Formula	Space group	System	Theory	Remark	Calculated band gap [eV]	measured
orthorhombic AlB₂PAs₂	No. 44	-	LDA	-	0.60	-
Mg3CdCu2	P4/mmm	-	optB88-vdW	-	0.00	-
CsRbKSb	F-43m	-	HSE06	-	1.52	-
cubic Y-Ni-In compound YNi₄In	No. 216	-	vdW-DF-cx	-	0.00	-
monoclinic Li₅BiF₈ (lithium bismuth fluoride)	No. 12	-	r2SCAN	-	5.24	-
monoclinic VSi₃C₄	No. 8	-	HSE06	doubtful	0.70	-
orthorhombic V₂BC	No. 38	-	N12	-	0.00	-
monoclinic Ca-La compound Ca₃La₂	No. 12	-	HISS	-	0.00	-
tetragonal Sc₂HfAlN (scandium hafnium aluminum nitride)	No. 123	on the lattice of Sc2TiAlN	r2SCAN	-	0.00	-
tetragonal Mg-Ti-Zn compound MgTiZn	No. 129	on the lattice of MgHfZn	SOGGA11	-	0.00	-
CsRbSr2Bi2	P4mm	-	LC-ωPBE	-	5.16	-
tetragonal AlNbO₄ (aluminum niobium oxide)	No. 119	-2% biaxial strain in the (001) plane	AM05	-	1.70	-
LiSc2TaO6	R3	+0.75% biaxial strain in the (0001) plane	PBEsol	-	4.20	-
RuAl	Cmme	-	BEEF-vdW	-	0.00	RuAl (Pm-3m): band gap = 0 eV (metallic, no gap)
NaAgYInI6	R3	-2% biaxial strain in the (0001) plane	MN15	-	4.71	-
orthorhombic Cs₂PtP₂ (cesium platinum phosphide)	No. 63	-	revM06	-	2.91	-
tetragonal Mg₂HgZn₂Se₅ (magnesium mercury zinc selenide)	No. 119	at 2 GPa	MN15-L	-	1.74	-
hexagonal Sc-Sn compound Sc₂Sn	No. 194	on the lattice of Ti2Sn	HSE06	-	0.00	-
triclinic CuAlCOCl₄	No. 2	-0.5% uniaxial strain along [100]	r2SCAN+D4	doubtful: the cell may not be fully relaxed	4.07	-
trigonal TaPt₂S₃Se₃	No. 156	-1.6% uniaxial strain along [1-100]	HSE12s	-	0.00	-
orthorhombic BaLaAgS₃ (barium lanthanum silver sulfide)	No. 63	-1.5% uniaxial strain along [001]	HSE06	-	2.71	-
hexagonal Na₂SeS	No. 186	-	SOGGA11-X	-	3.72	-
w-BN	No. 186	-	LDA	-	5.02	BN (hexagonal, P63/mmc): band gap = 5.9 eV (direct)
rhombohedral Cs₂AgI (cesium silver iodide)	No. 160	-	HSE06	-	1.93	-
monoclinic Mg₂LaTaO₆ (magnesium lanthanum tantalum oxide)	No. 14	-	r2SCAN	-	4.59	-
orthorhombic Cs₃Na₃H₄F₂	No. 38	-	LDA	-	1.44	-
tetragonal BaFe₂PAs	No. 107	-	r2SCAN	-	0.00	-
trigonal TiZrSSe₃	No. 156	-	r2SCAN+rVV10	doubtful: the gap is so narrow that the bands may be crossed or inverted	0.07	-
RhAsSe	P213	at 20 GPa	HSE06	-	1.74	-
tetragonal TiGaAs (titanium gallium arsenide)	No. 129	-	r2SCAN+SOC	-	0.00	-
tetragonal BeZnGeTe₄	No. 82	-	r2SCAN0	-	1.73	-
orthorhombic BaPbHf₂O₆ (barium lead hafnium oxide)	No. 44	-	r2SCAN	-	4.17	-